Calculated properties

Task: estimate the EAM (force field) result for Ag3PdNi in P2/m.
Answer: V/N 15.5 Å³ per atom

Q: What does PBEsol give for Pt3Ag in P-6m2?
A: The V/N is 15.4 Å³ per atom.
Measurements on Pt3Ag (Pm-3m) find a volume of 14.83 Å³/atom (diffraction).